DFT results

formula, symmetry, system, method, result, observed
C7H5Br2NO2, P-1, at 3 GPa, B3LYP, "calculated direct gap Eg,dir 4.126 eV", -
monoclinic C5H10N2O6, P21, at 4 GPa, M06-2X, "calculated direct gap Eg,dir 9.683 eV", -
tetragonal BaCrO4, I41/a, at 5 GPa, DFT-PBEsol, "calculated direct gap Eg,dir 2.572 eV", BaCrO4 (Pnma) at ambient pressure: band gap = 2.63 eV
ZnTa2O6, C2, -, DFT (r2SCAN), "calculated direct gap Eg,dir 4.510 eV", ZnTa2O6 (Pbcn): band gap = 4.36 eV
MgB4, Pnma, +1.2% biaxial strain in the (001) plane, mBJ, "calculated direct gap Eg,dir 0.818 eV", -
monoclinic Li4SiGeS6, Cm, +1.5% biaxial strain in the (001) plane, vdW-DF-cx, "calculated direct gap Eg,dir 1.187 eV", -
rhombohedral Li6UO6, R-3m, +2% biaxial strain in the (0001) plane, PBEsol+U+SOC, "calculated direct gap Eg,dir 2.832 eV", -
hexagonal La3CuSnSe7, P63, -, hybrid DFT (HSE06), "calculated direct gap Eg,dir 2.318 eV", -
rhombohedral CsRbSn2O3, R-3m, -, DFT (LDA), "calculated direct gap Eg,dir 1.083 eV", -
trigonal Pb4Zn2Se5Te, P3m1, -, hybrid DFT (HSE06), "calculated direct gap Eg,dir 1.451 eV", -
tetragonal LaAlTa2O8, I-4, -, DFT (r2SCAN), "calculated direct gap Eg,dir 3.719 eV", -
rhombohedral MgCdSeTe, R3m, "+2% biaxial strain in the (10-10) plane, other dimensions held", DFT (r2SCAN), "calculated direct gap Eg,dir 1.345 eV", -
trigonal ordered Hf0.2Ti0.8S2, P-3m1, +3% biaxial strain in the (0001) plane, HSE06+D3(BJ), "calculated direct gap Eg,dir 1.050 eV", -
FeSbTe, P21/c, +0.75% uniaxial strain along [100], hybrid DFT (HSE06), "calculated direct gap Eg,dir 1.048 eV; directionally averaged hole effective mass (harmonic mean) 0.436 m₀; E_strain 0.686 meV/atom; uniaxial normal stress (compression negative) 1.530 GPa", -
C14H22Cl2Cu2N4O2, P-1, at 6 GPa, TASK, "calculated direct gap Eg,dir 0.912 eV", -
rhombohedral Cd3HgZn4Se8, R3m, at 4.5 GPa, hybrid DFT (HSE06), "calculated direct gap Eg,dir 1.256 eV", -
rhombohedral KNCO, R3m, -, hybrid DFT (HSE06), "calculated direct gap Eg,dir 5.989 eV; directionally averaged hole effective mass (harmonic mean) 2.693 m₀", -
monoclinic WSSe, Pm, -, DFT (r2SCAN), "calculated direct gap Eg,dir 1.355 eV", "WSSe (alloy, P63/mmc): optical gap = 1.77 eV (1 layer, micro-photoluminescence peak)"
hexagonal NaBaAs, P-62m, -, DFT (LDA), "calculated direct gap Eg,dir 0.608 eV", -
orthorhombic C7BrF4N, Pna21, at 4 GPa, rVV10, "calculated direct gap Eg,dir 2.721 eV", -
monoclinic Hf2PtS2Se4, Cm, +1% uniaxial strain along [001], HSE06+D3(BJ), "calculated direct gap Eg,dir 1.667 eV", -
monoclinic In3AlP3As, Cm, -, DFT-PBEsol, "calculated direct gap Eg,dir 0.887 eV", -
monoclinic SrMg3PbN4, Cm, +3% uniaxial strain along [001], CAM-B3LYP, "calculated direct gap Eg,dir 4.402 eV", -
P4S9, P21/c, +2% uniaxial strain along [100], DFT (LDA), "calculated direct gap Eg,dir 2.422 eV", -